When rhombohedral PbGe3Si2N8 (space group R3m, no. 160) is calculated with HSE06, the computed smallest direct gap is 2.998 eV.

We ran HSE12 on cubic SrBaGe2O6 (space group Fm-3m, no. 225) and found that its average volume per atom is 11.3 A^3/atom.

We ran r2SCAN on rhombohedral Mg2SrTeO6 (space group R-3, no. 148) (at 5 gigapascals) and found that its unit-cell edge length a is 5.498 Å, its cell parameter along the c axis is 14.04 Å, its density ρ is 4.876 g/cc, its mean nearest-neighbour distance is 1.983 Å, its minimum distance from Sr to its nearest neighbors is 2.443 Å and its maximum first-shell Sr–neighbour separation r_max is 2.443 Å.

We ran HSE06 on monoclinic Ga2Cu2Se3S (space group C2, no. 5) (at 1 gigapascals) and found that its average volume per atom is 21.0 A^3/atom.

We ran r2SCAN on Ga2Al2NSb3 (space group R3m) and found that its DOS near EF (about ±0.2 eV) is 0.147 states/eV per atom.

We ran HSE06 on tetragonal BaLiN (space group P4_2/mmc, no. 131) (remark: doubtful) and found that its computed band gap is 0.32 eV.

We ran PBEsol on MgZn3S3Se (space group Amm2) (-1% biaxial strain in the (001) plane) and found that its average volume per atom is 20.7 A^3/atom.

When monoclinic RuMnP4 (space group P2/m, no. 10) is calculated with r2SCAN, the heat of formation is -0.52 eV/atom.

When rhombohedral LaCsTe2 (space group R3m, no. 160) (uniaxially strained by -2.4% along [11-20]) is calculated with PBEsol, the strain energy per atom is 2.648 meV atom⁻¹ and the uniaxial stress (tension positive) is -0.785 GPa.

We ran PBEsol on rhombohedral AgCNS (space group R3m, no. 160) (uniaxial ε_[1-100] = +1.5%, ε⊥ = 0) (remark: without LO-TO splitting) and found that its highest Γ-point phonon frequency is 2161 cm^-1. In experiments on unstrained AgCNS (C2/c), the highest zone-centre phonon is 2150 cm⁻¹ (powder, Raman).

We ran HSE06 on tetragonal magnesium boronitride (space group P4/mmm, no. 123) (-1.5% (001) biaxial strain) and found that its strain component in the direction normal to (001) is 0.556 %.

We ran PBEsol on HfNi2Si3 (space group P-4m2) and found that its elastic stiffness constant C33 is 247.3 GPa, its elastic stiffness constant C44 is 30.06 GPa, its isotropic Poisson ratio (VRH) is 0.354, its isotropic aggregate VP is 5.547 km/s, its isotropic aggregate VS is 2.634 km/s and its elastic Debye temperature θD is 361.0 K.

We ran PET-MAD-S 1.6 (machine-learned potential) on Ta3Ti2W (space group Cmmm) and found that its wavenumber of the lowest-lying optical phonon at the Brillouin zone centre (negative if imaginary) is 50.06 cm^-1.

We ran PBEsol on rhombohedral InNi2Fe2 (space group R-3m, no. 166) and found that its heat of formation is 0.07 eV/atom.

When NaLiTe (space group P4/nmm) is calculated with PBEsol (remark: doubtful), the electron band mass is 0.20 m_0.

When rhombohedral Mg2NBr (space group R-3m, no. 166) is calculated with r2SCAN, the density ρ is 3.901 g/cc, the mean nearest-neighbour distance is 2.351 Å, the unit-cell edge length a is 3.363 Å, the cell parameter along the c axis is 18.59 Å and the ⟨dNN⟩ (Mg site, 3-fold coordination) is 2.179 Å.